Computed values

HSE06 run on B5PSe2S2 [P3m1] finished: calculated band gap = 1.8 eV
r2SCAN+U run on Mn3Fe2O8 [C2/m] finished: calculated band gap = 1.4 eV
DD-RSH-CAM with spin-orbit coupling run on trigonal SrBaAsI [P-3m1] finished: calculated band gap = 2.4 eV
HSE06 run on cubic BiNiLa [F-43m] finished: calculated band gap = 0.6 eV
r²SCAN run on Pr2Ni17 [P63/mmc] (remark: 4f levels left out) finished: calculated band gap = 0.0 eV
an optimally tuned hybrid with spin-orbit coupling run on cubic TaLuBa2O6 [Fm-3m] finished: calculated band gap = 5.6 eV
HSE06 run on monoclinic AgCu2K3P2 [C2/m] finished: calculated band gap = 1.9 eV
PBE run on orthorhombic RhScSi2 [Pnma] finished: calculated band gap = 0.0 eV
DD-r2SCANH with spin-orbit coupling run on Ra2HfO4 [I4/mmm] finished: calculated band gap = 5.7 eV
HSE06 run on hexagonal ordered MgTe0.25Se0.75 [P-6m2] finished: calculated band gap = 1.6 eV
HSE06 run on tetragonal HgTl2F6 [P4/nmm] finished: calculated band gap = 1.9 eV
HSEsol run on half-Heusler MgNaP finished: calculated band gap = 2.4 eV
an optimally tuned hybrid with spin-orbit coupling run on orthorhombic Sr5B3O9Cl [C2221] finished: calculated band gap = 7.2 eV
r²SCAN run on monoclinic YLuO3 [Cm] finished: calculated band gap = 4.4 eV
HSE06 run on cubic HfCs2I6 [Fm-3m] finished: calculated band gap = 3.2 eV
HSE06+D3 run on trigonal SnPt2S6 [P-31m] finished: calculated band gap = 1.7 eV
HSE06 run on PtSnI8 [C2] finished: calculated band gap = 0.9 eV
HSE06 run on trigonal PtMg2Br2 [P-3m1] finished: calculated band gap = 0.0 eV
HSE06 run on rhombohedral CdCs4As2 [R-3m] finished: calculated band gap = 1.1 eV
r²SCAN run on beta-Fe2O5P finished: calculated band gap = 0.3 eV
r2SCAN+U+rVV10 run on monoclinic V2MnO6 finished: calculated band gap = 1.1 eV [expt.: band gap 1.31 eV (powder, diffuse reflectance)]
r2SCAN+U run on monoclinic Mo18O49 [P2/m] finished: calculated band gap = 0.0 eV
HSE06 run on rhombohedral NiHgF6 [R-3] finished: calculated band gap = 4.0 eV
HSE06 run on Ruddlesden-Popper Ba2ZrO4 [I4/mmm] finished: calculated band gap = 4.6 eV